DFT results

crystal & symmetry & system & functional & remark & result & experimental value \\
\hline
CuIn2PSe2 & I-4m2 & - & r²SCAN+rVV10 & - & net spin moment 0.00 μB/atom & - \\
In6WO12 & R-3 & - & HSEsol & - & cell volume per atom 12.0 A^3/atom & volume = 12.19 Å³/atom (diffraction) \\
TbCu3Te3 & R-3 & - & HSE06 & 4f levels left out & theoretical smallest direct band-gap energy Eg,dir 1.82 eV; theoretical electronic band gap Eg with SOC included 1.08 eV & - \\
Sc3Cu & Pnma & (031) slab & r²SCAN & - & workfunction 3.72 eV & - \\